formula	space group	method	remark	result	experiment
NbAlN2	P-6, #174	SevenNet-l3i5 (machine-learned potential)	-	second-order elastic constant C44 71.15 GPa	-
Al2NP	P3m1	PBEsol	-	second-order elastic constant C44 48.84 GPa; Poisson's ratio (Hill) 0.295; calculated Vickers hardness (empirical relation) 8.382 GPa; polycrystalline longitudinal elastic wave velocity vl 8.337 km/s; polycrystalline shear wave velocity 4.494 km/s; Debye temperature (elastic) 606.4 K	-
ZrVN2	P4/mmm, #123	PET-OMat-S (machine-learned potential)	-	second-order elastic constant C44 104.5 GPa; Poisson's ratio (Hill) 0.263; polycrystalline longitudinal elastic wave velocity vl 8.001 km/s; polycrystalline shear wave velocity 4.535 km/s; Debye temperature (elastic) 680.3 K	-
Mn2Co4SnSb	R-3m, #166	PET-OMat-S (machine-learned potential)	-	second-order elastic constant C44 69.59 GPa	-
ordered Mg0.5Zn0.5O	P-6m2, #187	MACE-MPA-0 (machine-learned potential)	-	second-order elastic constant C44 82.28 GPa; Poisson's ratio (Hill) 0.348; polycrystalline longitudinal elastic wave velocity vl 6.818 km/s; polycrystalline shear wave velocity 3.288 km/s; Debye temperature (elastic) 486.9 K	-
rock-salt tantalum(IV) carbide	Fm-3m, #225	LDA	-	second-order elastic constant C44 189.5 GPa; Poisson's ratio (Hill) 0.228; polycrystalline longitudinal elastic wave velocity vl 6.749 km/s; polycrystalline shear wave velocity 4.007 km/s; Debye temperature (elastic) 599.0 K	C44 190 GPa (B1, single crystal, neutron data), Poisson's ratio 0.24 (experiment of Brown et al. 1966), Debye temperature 459 K (NaCl type, 298 K, diffraction, X-ray Debye-Waller factors)
Sc4Te2Se	R-3m, #166	PET-MAD-S 1.6 (machine-learned potential)	-	second-order elastic constant C44 37.83 GPa	-
ordered KBeAs0.5Sb0.5	P-6m2, #187	LDA	doubtful	second-order elastic constant C44 22.69 GPa; Poisson's ratio (Hill) 0.206; polycrystalline longitudinal elastic wave velocity vl 5.020 km/s; polycrystalline shear wave velocity 3.053 km/s; Debye temperature (elastic) 351.7 K	-